r2SCAN+rVV10 run on MnPt2AsF3 in P4/nmm finished: volume = 18 Å³/atom
r2SCAN+rVV10 run on NiP2Se7 in C2 finished: volume = 24 Å³/atom
DFT-r2SCAN run on Pt3Zn5Sn2 in R-3m finished: volume = 18 Å³/atom
r2SCAN+rVV10 run on Cu2As in Amm2, ISPIN = 1 finished: volume = 14 Å³/atom; vs lab value: Cu2As (P4/nmm): volume = 14.21 Å³/atom (diffraction)
r2SCAN+rVV10 run on Mg2WSe5 in P2 finished: volume = 26 Å³/atom
r2SCAN+U run on monoclinic WO2 in P21/c finished: volume = 11 Å³/atom; vs lab value: volume = 11.09 Å³/atom (diffraction)
DFT-r2SCAN run on ScGa3O6 in P-1 finished: volume = 11 Å³/atom
r2SCAN+rVV10 run on ZnTiSb2O6 in P-1 finished: volume = 13 Å³/atom